First-principles data

We ran r²SCAN on NaAlSe₂ (sodium aluminum selenide) [I4/mcm] and found that its volume is 23.1 Å³/atom. In the lab, NaAlSe2 (C2/c) shows a volume of 24.88 Å³/atom (diffraction). We ran PBEsol on thallium aluminum molybdate (TlAlMo₂O₈) [P3̄m1] and found that its volume is 16.4 Å³/atom.